When monoclinic NaAsS2 [No. 14] is calculated with DFT-PBEsol, the lattice constant a is 5.812 Å, the lattice constant b is 11.325 Å, the lattice constant c is 5.506 Å and the cell angle β is 91.55 degrees.
We ran optB88-vdW on corundum-type divanadium trioxide and found that its lattice constant a is 4.885 Å and its lattice constant c is 14.237 Å. Measurements on V2O3 (R-3c) find a = 4.952, c = 14.005 Å (corundum, 298 K).
We ran rVV10 on tetragonal ruthenia [No. 136] and found that its lattice constant a is 4.544 Å and its lattice constant c is 3.157 Å. As measured, it has a = 4.49, c = 3.106 Å.
We ran DFT-r2SCAN on B2 RuGa [No. 221] and found that its lattice constant a is 3.002 Å. Experiment gives it a = 3.01 Å (diffraction).
We ran OFR2 on Cd4P2I3 [Pbca] and found that its lattice constant a is 12.553 Å, its lattice constant b is 12.944 Å and its lattice constant c is 12.653 Å. Measurements on it find a = 12.654, b = 12.89, c = 12.725 Å (diffraction, on the paper's own axes).
When Li4GeS4 [Pnma] is calculated with r2SCAN0, the lattice constant a is 14.008 Å, the lattice constant b is 7.718 Å and the lattice constant c is 6.144 Å. As measured, it has a = 14.034, b = 7.755, c = 6.15 Å (diffraction, on the paper's own axes).
When orthorhombic Cs2Sb [No. 62] is calculated with DFT-PBEsol, the lattice constant a is 16.131 Å, the lattice constant b is 6.365 Å and the lattice constant c is 10.906 Å. As measured, it has a = 15.985, b = 6.319, c = 10.995 Å (diffraction, on the paper's own axes).
When hexagonal Th7Rh3 [No. 186] is calculated with DFT-r2SCAN, the lattice constant a is 9.999 Å and the lattice constant c is 6.303 Å. Experiment gives it a = 10.031, c = 6.287 Å (D102).
When RhAs3 [Im-3] is calculated with revPBE, the lattice constant a is 8.604 Å. In the lab, it shows a = 8.443 Å (skutterudite, 298 K).
When cadmium thiochromite thiospinel is calculated with DFT-PBE, the lattice constant a is 10.309 Å. In the lab, CdCr2S4 (Fd-3m) shows a = 10.243 Å (spinel).
When BaH2 [Pnma] is calculated with B3LYP, the lattice constant a is 6.936 Å, the lattice constant b is 4.172 Å and the lattice constant c is 7.952 Å. Experiment gives BaH2 (Pnma) a = 6.792, b = 4.168, c = 7.858 Å (diffraction, on the paper's own axes).
We ran RPBE on rock-salt hafnium(IV) carbide and found that its lattice constant a is 4.678 Å. Experiment gives it a = 4.648 Å (B1).
We ran optB86b-vdW on α-NbO2 [I41/a] and found that its lattice constant a is 13.707 Å and its lattice constant c is 6.023 Å. In the lab, it shows a = 13.66, c = 5.964 Å (diffraction).
We ran SCAN on orthorhombic ZrGeTe4 [No. 36] and found that its lattice constant a is 4.016 Å, its lattice constant b is 16.545 Å and its lattice constant c is 11.077 Å. Experimentally, ZrGeTe4 (Cmc21) has a = 3.979, b = 15.93, c = 10.996 Å (150 K, diffraction, on the paper's own axes).
We ran vdW-DF2 on chalcopyrite silver aluminium diselenide [No. 122] and found that its lattice constant a is 6.231 Å and its lattice constant c is 11.243 Å. Experimentally, it has a = 5.968, c = 10.77 Å (chalcopyrite, 298 K).
We ran LAK on orthorhombic Cs2HgSn3Se8 [No. 19] and found that its lattice constant a is 8.166 Å, its lattice constant b is 13.114 Å and its lattice constant c is 19.046 Å. Measurements on it find a = 7.92, b = 12.666, c = 18.538 Å (293 K, diffraction, on the paper's own axes).
When C14 TiCr2 [No. 194] is calculated with DFT-PBEsol, the lattice constant a is 4.826 Å and the lattice constant c is 7.729 Å. Experiment gives it a = 4.9, c = 7.927 Å (hexagonal, high-temperature form).
We ran BEEF-vdW on tetragonal lithium aluminium oxide [No. 92] and found that its lattice constant a is 5.235 Å and its lattice constant c is 6.299 Å. As measured, it has a = 5.169, c = 6.268 Å (γ, tetragonal).
When xenotime-type scandium(III) phosphate is calculated with revPBE+D3, the lattice constant a is 6.592 Å and the lattice constant c is 5.824 Å. In experiments on it, a = 6.574, c = 5.791 Å (zircon).
When monoclinic Rb2Zn3(SeO3)4 [No. 14] is calculated with r2SCAN+D3, the lattice constant a is 14.071 Å, the lattice constant b is 6.990 Å, the lattice constant c is 14.595 Å and the cell angle β is 94.22 degrees.
We ran DFT-r2SCAN on orthorhombic osmium diantimonide [No. 58] and found that its lattice constant a is 5.967 Å, its lattice constant b is 6.723 Å and its lattice constant c is 3.243 Å. In the lab, OsSb2 (Pnnm) shows a = 5.941, b = 6.687, c = 3.211 Å (diffraction, on the paper's own axes).
When Co2Al5 [P63/mmc] is calculated with DFT-r2SCAN, the lattice constant a is 7.613 Å and the lattice constant c is 7.520 Å. Experimentally, it has a = 7.671, c = 7.62 Å (hexagonal).
When gamma-Ge3N4 [Fd-3m] is calculated with r2SCAN0, the lattice constant a is 8.143 Å. Experimentally, it has a = 8.213 Å (γ, spinel).
When hcp dysprosium is calculated with rev-vdW-DF2, the lattice constant a is 3.560 Å and the lattice constant c is 5.561 Å. When it is measured, a = 3.59, c = 5.65 Å (293 K).
We ran vdW-DF2 on Ba4Ga4SnSe12 [P-421c] and found that its lattice constant a is 14.238 Å and its lattice constant c is 6.709 Å. Measurements on Ba4Ga4SnSe12 (P-421c) find a = 13.607, c = 6.51 Å (153 K, diffraction).
We ran BLYP on rock-salt caesium fluoride [No. 225] and found that its lattice constant a is 6.216 Å. Experimentally, it has a = 6.01 Å (rock-salt, 298 K).
We ran DFT-r2SCAN on antiferroelectric orthorhombic sodium metaniobate [No. 57] and found that its lattice constant a is 5.509 Å, its lattice constant b is 5.581 Å and its lattice constant c is 15.471 Å. In the lab, NaNbO3 (Pbcm) shows a = 5.501, b = 5.562, c = 15.537 Å (diffraction, on the paper's own axes).
When B2 TiOs [Pm-3m] is calculated with PBE+D3, the lattice constant a is 3.064 Å. In experiments on TiOs (Pm-3m), a = 3.077 Å (B2).
When stephanite (Ag5SbS4) is calculated with DFT-PBE, the lattice constant a is 7.729 Å and the lattice constant c is 9.223 Å. Experiment gives it a = 7.833, b = 12.458, c = 8.527 Å (diffraction, on the paper's own axes).
We ran optB88-vdW on beta-SrCN2 [R-3m] and found that its lattice constant a is 3.950 Å and its lattice constant c is 15.185 Å. In experiments on it, a = 3.973, c = 15.028 Å (293 K, diffraction).
When tetragonal BaLa2ZnO5 [No. 140] is calculated with r2SCAN+D3, the lattice constant a is 6.879 Å and the lattice constant c is 11.546 Å. As measured, it has a = 6.91, c = 11.598 Å (tetragonal, x-ray powder Rietveld refinement).
When hexagonal perovskite Ba5Nb4O15 is calculated with HSE06+D3, the lattice constant a is 5.739 Å and the lattice constant c is 11.667 Å. When it is measured, a = 5.795, c = 11.788 Å (293 K, powder X-ray diffraction).